{"compound": "tetragonal TiVAl2", "space_group": "No. 123", "method": "WC", "remark": "doubtful: it includes the strain energy of another functional's geometry", "formation energy [eV per atom]": -0.30}
{"compound": "Cu4AlInS6", "space_group": "Cm", "method": "r²SCAN+SOC", "remark": "doubtful: it includes the strain energy of another functional's geometry", "formation energy [eV per atom]": -0.65}
{"compound": "monoclinic LaZrNbN3", "space_group": "No. 11", "method": "GGA-PBEsol", "formation energy [eV per atom]": -1.59}
{"compound": "rhombohedral La3Y2", "space_group": "No. 166", "method": "GGA-PBEsol", "formation energy [eV per atom]": 0.01}
{"compound": "tetragonal Ga4Al2P3As3", "space_group": "No. 115", "method": "vdW-DF3-opt2", "remark": "doubtful: it includes the strain energy of another functional's geometry", "formation energy [eV per atom]": -0.42}
{"compound": "monoclinic LuClBr2", "space_group": "No. 12", "method": "PET-MAD-S 1.6+D3(BJ) (machine-learned potential)", "formation energy [eV per atom]": -2.40}
{"compound": "monoclinic Cs2KHSe2O8", "space_group": "No. 12", "method": "OFR2", "formation energy [eV per atom]": -1.28}
{"compound": "rhombohedral Co4NiCu2", "space_group": "No. 160", "method": "MACE-MPA-0 (machine-learned potential)", "formation energy [eV per atom]": 0.07}
{"compound": "orthorhombic CsRb2Mg12As9", "space_group": "No. 65", "method": "SCAN", "remark": "doubtful: it includes the strain energy of another functional's geometry", "formation energy [eV per atom]": -0.78}
{"compound": "monoclinic B4PAsBiSb", "space_group": "No. 6", "method": "r²SCAN", "formation energy [eV per atom]": 0.29}
{"compound": "monoclinic Cs2K2Na4TeSe3", "space_group": "No. 6", "method": "MACE-MPA-0 (machine-learned potential)", "formation energy [eV per atom]": -1.07}
{"compound": "monoclinic Cu4Zn2Sn2SeS3Te4", "space_group": "No. 8", "method": "GGA-PBEsol", "formation energy [eV per atom]": -0.27}
{"compound": "AgIn8", "space_group": "I4/mmm", "method": "HSE", "remark": "doubtful: it includes the strain energy of another functional's geometry", "formation energy [eV per atom]": 0.01}
{"compound": "cubic Y2FeGa6", "space_group": "No. 225", "method": "HSE", "remark": "doubtful: it includes the strain energy of another functional's geometry", "formation energy [eV per atom]": -0.51}
{"compound": "rhombohedral HfZrCS", "space_group": "No. 160", "method": "GGA-PBEsol", "formation energy [eV per atom]": -1.46}
{"compound": "orthorhombic Mo2STe3", "space_group": "No. 31", "system": "2D sheet, 1 layer", "method": "rev-vdW-DF2", "formation energy [eV per atom]": -0.35}
{"compound": "PdPtSi2", "space_group": "Pmn21", "method": "MACE-MPA-0 (machine-learned potential)", "formation energy [eV per atom]": -0.63}
{"compound": "tetragonal TlCuS", "space_group": "No. 129", "observed": "formation enthalpy = -88.31 kJ/mol (298 K, EMF of cells with a Cu+ solid electrolyte)", "method": "rVV10", "formation energy [eV per atom]": -0.29}
{"compound": "RbY2TlS4", "space_group": "P-6m2", "method": "HSE", "formation energy [eV per atom]": -1.88}
{"compound": "monoclinic Au7CdAg2", "space_group": "No. 12", "method": "PET-MAD-S 1.6 (machine-learned potential)", "formation energy [eV per atom]": -0.08}
{"compound": "tetragonal SrPd2ZnAl", "space_group": "No. 119", "method": "HSE", "remark": "doubtful: it includes the strain energy of another functional's geometry", "formation energy [eV per atom]": -0.72}
{"compound": "NaPSe3", "space_group": "P-1", "method": "PET-OMat-S+D3(BJ) (machine-learned potential)", "formation energy [eV per atom]": -0.43}
{"compound": "NaTePO5", "space_group": "P-1", "method": "r²SCAN", "formation energy [eV per atom]": -2.00}
{"compound": "monoclinic ZrTiNb2I12", "space_group": "No. 12", "method": "PET-OMat-S (machine-learned potential)", "remark": "doubtful: it includes the strain energy of another functional's geometry", "formation energy [eV per atom]": -0.81}